DFT results

Q: What does HSE06 give for a neutral F vacancy (site 3 of 3) in BaCuCoF6 (C2) (27-atom cell)?
A: The calculated largest spacing between adjacent energy levels near the Fermi level is 1.451 eV, the calculated energy separation between the highest filled and lowest empty states is 0.112 eV, the total spin magnetic moment of the cell is 11 μB and the largest atomic spin magnetic moment is 2.722 μB.

Task: estimate the HSE06 result for substitutional Sr on the Ba site (Sr_Ba) in BaSn₃O₄ (P6̄2c) (16.7% Sr doping).
Answer: calculated largest spacing between adjacent energy levels near the Fermi level 2.583 eV and calculated energy separation between the highest filled and lowest empty states 2.583 eV

Q: What does r2SCAN0+SOC give for SnGeSeTe (Pm)?
A: The calculated largest spacing between adjacent energy levels near the Fermi level is 0.690 eV and the calculated energy separation between the highest filled and lowest empty states is 0.690 eV.

Q: What does optPBE-vdW give for Bi substituting for Hg in AgHg2InS4 (I-42m) (1 in 8)?
A: The calculated largest spacing between adjacent energy levels near the Fermi level is 0.336 eV and the calculated energy separation between the highest filled and lowest empty states is 0.000 eV.

Q: What does r2SCAN+D3(BJ)-ATM give for lutetium fluoride (Pm3̄m)?
A: The calculated largest spacing between adjacent energy levels near the Fermi level is 6.705 eV and the calculated energy separation between the highest filled and lowest empty states is 6.705 eV.

Task: estimate the r2SCANh result for SnGe6Se3Te4 (Cm).
Answer: calculated largest spacing between adjacent energy levels near the Fermi level 0.514 eV and calculated energy separation between the highest filled and lowest empty states 0.514 eV

Q: What does r2SCAN+rVV10 give for Au substituting for Cu in CuTa2O6 (Imm2) (1 in 4)?
A: The calculated largest spacing between adjacent energy levels near the Fermi level is 1.206 eV and the calculated energy separation between the highest filled and lowest empty states is 0.000 eV.
Experiment gives undoped CuTa2O6 (phase not stated) a band gap of 2.4 eV.

Q: What does HSE06+D3(BJ) give for AgNCO (Cmcm)?
A: The calculated largest spacing between adjacent energy levels near the Fermi level is 3.308 eV and the calculated energy separation between the highest filled and lowest empty states is 3.308 eV.
As measured, it has an optical gap of 4.0 eV (optical).

Task: estimate the WC result for CsClF2 (C2/m).
Answer: calculated largest spacing between adjacent energy levels near the Fermi level 3.621 eV and calculated energy separation between the highest filled and lowest empty states 3.621 eV

Task: estimate the SCAN+rVV10 result for substitutional S on the O site (S_O) (site 2 of 2) in β-copper gallium oxide (1/16 substitution).
Answer: calculated largest spacing between adjacent energy levels near the Fermi level 0.249 eV and calculated energy separation between the highest filled and lowest empty states 0.249 eV
Experimentally, undoped CuGaO2 (Pna21) has a band gap of 1.47 eV (powder, diffuse reflectance absorption edge).

Task: estimate the SCAN+rVV10 result for In3Al4As7 (Cm).
Answer: calculated largest spacing between adjacent energy levels near the Fermi level 0.991 eV and calculated energy separation between the highest filled and lowest empty states 0.991 eV

Q: What does PBEsol give for Sr₄Zn₃SF₁₃ (P1) (distant dopant pair)?
A: The calculated largest spacing between adjacent energy levels near the Fermi level is 2.690 eV and the calculated energy separation between the highest filled and lowest empty states is 2.690 eV.

Task: estimate the HSE06 result for B substituting for Ga (site 6 of 6) in In2Ga6P7As (R3m) (1 in 18).
Answer: calculated largest spacing between adjacent energy levels near the Fermi level 1.267 eV and calculated energy separation between the highest filled and lowest empty states 1.267 eV

Q: What does r2SCAN+SOC give for Lu3Au3Sb4 (I-43d)?
A: The calculated largest spacing between adjacent energy levels near the Fermi level is 0.731 eV and the calculated energy separation between the highest filled and lowest empty states is 0.731 eV.

Task: estimate the r2SCAN result for Re substituting for Ge in Zr3GeO8 (I-42m) (1 in 4).
Answer: calculated largest spacing between adjacent energy levels near the Fermi level 2.421 eV and calculated energy separation between the highest filled and lowest empty states 0.398 eV

Task: estimate the r2SCAN+D3(BJ) result for Sr₄AuN₂I (R3̄m).
Answer: calculated largest spacing between adjacent energy levels near the Fermi level 0.933 eV and calculated energy separation between the highest filled and lowest empty states 0.933 eV